First-principles data

## hexagonal DyZn₅ [P6/mmm, #191]
r2SCAN+rVV10 results
cell volume per atom: 16 Å³ per atom
experiment: volume = 17.75 Å³/atom (diffraction)

## cubic AcSb [Fm-3m, #225]
HSE06 results
cell volume per atom: 39 Å³ per atom

## tetragonal NaSn₄Se₅ [I4/m, #87]
r2SCAN+rVV10 results
cell volume per atom: 26 Å³ per atom

## trigonal Mg₂Ga₂Se₃S₂ [P-3m1, #164]
r2SCAN+rVV10 results
cell volume per atom: 22 Å³ per atom

## orthorhombic LiNdTi₂O₆ [Pmc2₁, #26]
r2SCAN results
cell volume per atom: 11 Å³ per atom

## tetragonal strontium orthogermanate (Sr₂GeO₄) [I4/mmm, #139]
r2SCAN+U results
cell volume per atom: 13 Å³ per atom

## monoclinic LaZnC [C2/m, #12]
PBEsol results
cell volume per atom: 19 Å³ per atom

## åkermanite-type Ba₂CoGe₂O₇
HSE06 results
cell volume per atom: 16 Å³ per atom
experiment: volume = 16.32 Å³/atom (300 K, diffraction)

## rhombohedral Th₂GeI₂ [R-3m, #166]
r2SCAN+D4 results
cell volume per atom: 35 Å³ per atom

## LiAg3Ir4(SO4)8 [C2/m]
HSE06 results
cell volume per atom: 13 Å³ per atom

## rhombohedral gallium(III) selenide (Ga₂Se₃) [R-3m, #166]
r2SCAN+D4 results
cell volume per atom: 22 Å³ per atom
experiment: Ga2Se3 (Cc): volume = 24.56 Å³/atom (diffraction)

## BaCdSe2 [Pnma]
r2SCAN+rVV10 results
cell volume per atom: 30 Å³ per atom

## orthorhombic Y₂Zn₂Ga₃ [Cmcm, #63]
r2SCAN results
cell volume per atom: 19 Å³ per atom

## ScIn3N4 [Cm]
r2SCAN results
cell volume per atom: 15 Å³ per atom

## monoclinic Zn₄V₂O₉ [P2₁, #4]
r2SCAN+U results
cell volume per atom: 12 Å³ per atom
experiment: volume = 12.17 Å³/atom (diffraction)

## SrAl4 [I4/mmm]
r2SCAN+rVV10 results
cell volume per atom: 22 Å³ per atom

## orthorhombic Ho₅Os₂Te₂ [Cmcm, #63]
r2SCAN results
cell volume per atom: 28 Å³ per atom

## rhombohedral Zn₂In₂Se₅ [R3m, #160]
r2SCAN+rVV10 results
cell volume per atom: 25 Å³ per atom

## triclinic LiMn(CO₃)₂ [P-1, #2]
r2SCAN+rVV10 results
cell volume per atom: 9 Å³ per atom

## rhombohedral Sr₃HoRhO₆ [R-3c, #167]
r2SCAN results
cell volume per atom: 14 Å³ per atom

## rhombohedral CdAlAsSe [R3m, #160]
HSE06+D3 results
cell volume per atom: 24 Å³ per atom

## Co2Si-type distrontium germanide
r2SCAN+rVV10 results
cell volume per atom: 33 Å³ per atom
experiment: volume = 33.67 Å³/atom (diffraction)

## wurtzite magnesium telluride [P6₃mc, #186]
r2SCAN results
cell volume per atom: 34 Å³ per atom
experiment: volume = 32.42 Å³/atom (diffraction)

## Ba2Ru3O10 [C2/m]
r2SCAN results
cell volume per atom: 14 Å³ per atom

## triclinic PbZr₇O₁₆ [P1, #1]
r2SCAN results
cell volume per atom: 12 Å³ per atom

## orthorhombic Ca₃MgIn₂ [Cmmm, #65]
r2SCAN results
cell volume per atom: 29 Å³ per atom

## orthorhombic Y₂Cu₂Pb [Cmmm, #65]
r2SCAN results
cell volume per atom: 22 Å³ per atom

## tetragonal FePt₃Be₂ [P4/mmm, #123]
r2SCAN results
cell volume per atom: 12 Å³ per atom

## orthorhombic ammonium tin tribromide (NH₄SnBr₃) [Pnma, #62]
r2SCAN+rVV10 results
cell volume per atom: 18 Å³ per atom

## tetragonal Fe₇Co₄Ga [P4/mmm, #123]
r2SCAN results
cell volume per atom: 12 Å³ per atom

## orthorhombic germanium diarsenide (GeAs₂) [Pbam, #55]
vdW-DF-cx results
cell volume per atom: 23 Å³ per atom

## La2ReO5 [I4/m]
r2SCAN+rVV10 results
cell volume per atom: 15 Å³ per atom